DFT results

Ru2TiGe [Fm-3m] by r2SCAN+D4 -> lattice constant a 6.027 Å [measured: a = 6.034 Å (polycrystal, 300 K, powder X-ray diffraction)]
cesium hexafluorohafnate [#164] by rVV10 -> lattice constant a 6.370 Å, lattice constant c 4.934 Å [measured: a = 6.39, c = 5 Å (diffraction)]
Bi2I4O13 [P212121] by PBE -> lattice constant a 5.926 Å, cell length b 12.528 Å [measured: a = 5.683, b = 12.394, c = 16.849 Å (163 K, diffraction, on the paper's own axes)]
osmium tetroxide [#15] by optB88-vdW -> lattice constant a 9.332 Å, cell length b 4.439 Å, lattice constant c 8.508 Å, ∠(a, c) 116.58 degrees
spinel CdEr2S4 by B3LYP -> lattice constant a 11.306 Å [measured: a = 11.118 Å (X-ray powder diffraction)]
cesium tin(IV) iodide double perovskite by PBE -> lattice constant a 12.044 Å [measured: a = 11.534 Å (10 K, time-of-flight neutron powder diffraction)]
RhSn2 [I4/mcm] by MS2 -> lattice constant a 6.478 Å, lattice constant c 5.662 Å [measured: a = 6.41, c = 5.656 Å (C16, phase stable above 500 C)]
barium yttrium indium selenide Ba2YInSe5 [#36] by revTPSS -> lattice constant a 4.286 Å, cell length b 18.839 Å, lattice constant c 13.327 Å [measured: a = 4.252, b = 18.74, c = 13.271 Å (153 K, diffraction, on the paper's own axes)]
A15 niobium-germanium [#223] by r2SCAN+D4 -> lattice constant a 5.137 Å [measured: a = 5.17 Å (A15, prepared from the melt, probably Ge-deficient)]
InPS4 [I-4] by vdW-DF2 -> lattice constant a 5.827 Å, lattice constant c 9.495 Å [measured: a = 5.6, c = 9.02 Å (structure determination)]
Ba2GdInTe5 [Cmc21] by r2SCAN -> lattice constant a 4.584 Å, cell length b 20.522 Å [measured: a = 4.501 Å (153 K, X-ray diffraction, on the paper's own axes)]
cubic iron germanide by BLYP -> lattice constant a 4.772 Å [measured: a = 4.7 Å (cubic B20)]
bismuth cadmium sulfide Bi2CdS4 [#12] by BLYP -> lattice constant a 13.731 Å, cell length b 4.135 Å, lattice constant c 15.733 Å, ∠(a, c) 116.06 degrees [measured: a = 13.12, b = 3.986, c = 14.623 Å (single crystal, 296.2 K, single-crystal X-ray diffraction, on the paper's own axes)]
orthorhombic terbium manganite by PBE0 -> lattice constant a 5.883 Å, cell length b 7.331 Å, lattice constant c 5.282 Å [measured: a = 5.293, b = 5.838, c = 7.402 Å (orthorhombic perovskite, Pbnm setting, on the paper's own axes)]
Y2C electride [R-3m] by revTPSS -> lattice constant a 3.604 Å, lattice constant c 18.285 Å [measured: a = 3.616, c = 17.965 Å]
ytterbium [#225] by PBE0 -> lattice constant a 5.510 Å [measured: a = 5.46 Å (fcc, 298 K)]
bixbyite indium oxide by PBE -> lattice constant a 10.288 Å [measured: a = 10.118 Å (bulk)]
intermetallic HoAu2 [#139] by vdW-DF2 -> lattice constant a 3.867 Å, lattice constant c 9.302 Å [measured: a = 3.676, c = 8.934 Å (CaC2 type)]
orthorhombic iron disilicide by LDA -> lattice constant a 9.725 Å, cell length b 7.650 Å, lattice constant c 7.687 Å [measured: a = 9.879, b = 7.799, c = 7.839 Å (on the paper's own axes)]
Gd2O3 [Ia-3] by AM05 -> lattice constant a 10.739 Å [measured: a = 10.813 Å]
B2O10Pb4S [#14] by revPBE -> lattice constant a 7.274 Å, cell length b 16.357 Å, lattice constant c 9.978 Å, ∠(a, c) 109.22 degrees
cesium carbonate [#14] by r2SCAN+rVV10 (remark: it relaxed far from the starting structure) -> lattice constant a 6.042 Å, cell length b 10.082 Å, lattice constant c 8.063 Å, ∠(a, c) 97.84 degrees
3R-CuLaO2 by LAK -> lattice constant a 3.882 Å, lattice constant c 17.182 Å [measured: a = 3.833, c = 17.092 Å (delafossite)]
MnGeP2 [I-42d] by r2SCANh -> lattice constant a 5.613 Å, lattice constant c 10.589 Å